First-principles data

NbSnS2Se2 (Cm) was studied in DFT (LDA), where its cell volume per atom equals 21.8 Å³/atom. When TiCu (P4/nmm) is measured, the volume is 14.22 Å³/atom (diffraction). Within DFT (PBE), gamma-TiCu (P4/nmm) is found to have a cell volume per atom of 14.5 Å³/atom. Experiment gives CuGaSe2 (I-42d) a volume of 21.76 Å³/atom (293 K, diffraction). Within PET-OMAD-S+D3(BJ) (machine-learned potential), chalcopyrite CuGaSe2 (I-42d) is found to have a cell volume per atom of 20.8 Å³/atom. LaFeS3 (R3m) was studied in DFT (PBE), where its cell volume per atom equals 20.2 Å³/atom. Experimentally, unstrained Si3N4 (P63/m) has a volume of 10.39 Å³/atom (150 K, diffraction). beta-Si3N4 (P63/m) (+1.5% biaxial strain in the (0001) plane) was studied in GFN1-xTB (tight binding), where its cell volume per atom equals 11.6 Å³/atom. ZrMo3Te8 (Pm) (+2.4% uniaxial strain along [001]) was studied in rVV10, where its cell volume per atom equals 27.6 Å³/atom. Within PET-OMat-S (machine-learned potential), MoC (P3m1) (biaxially strained by +1.5% in the (0001) plane) is found to have a cell volume per atom of 12.1 Å³/atom. As measured, Fe (Im-3m) has a volume of 11.73 Å³/atom (diffraction). Within DFT (r2SCAN), bcc Fe is found to have a cell volume per atom of 11.8 Å³/atom. TaReS4 (P-6m2) (under an applied pressure of 2 GPa) was studied in rev-vdW-DF2, where its cell volume per atom equals 17.8 Å³/atom. IrPtNi2Si4 (Pm) ([001] axis strained uniaxially by -0.5%) was studied in DFT (r2SCAN), where its cell volume per atom equals 13.4 Å³/atom. Ti3Fe5 (Im-3m) (-2% biaxial strain in the (001) plane) was studied in SevenNet-0 (machine-learned potential), where its cell volume per atom equals 12.4 Å³/atom. rocksalt GeC (biaxially strained by -3% in the (001) plane) was studied in PET-OMat-S (machine-learned potential), where its cell volume per atom equals 10.2 Å³/atom. As measured, Nb5Si3 (I4/mcm) has a volume of 16.03 Å³/atom (diffraction). Mn5Si3-type Nb5Si3 was studied in DFT (LDA), where its cell volume per atom equals 15.7 Å³/atom. Within DFT (PBE), AuAgIn3 (C2) is found to have a cell volume per atom of 24.3 Å³/atom. Si3C (R3m) ([0001] axis strained uniaxially by -2%) was studied in GFN1-xTB (tight binding) (remark: doubtful: it relaxed to a cell whose proportions differ from the given one's by over 8%), where its cell volume per atom equals 16.1 Å³/atom. Within PET-OMAD-S (machine-learned potential), P2TeO8 (Pnnm) is found to have a cell volume per atom of 12.8 Å³/atom.